Calculated properties

## AuZn3 [Pm-3m]
GGA-PBE results
V/N: 15.5 A^3/atom
expt.: AuZn3 (Pm-3n): volume = 15.43 Å³/atom (diffraction)

## HfZrV2O8 [C222]
GGA-PBEsol results
V/N: 12.3 A^3/atom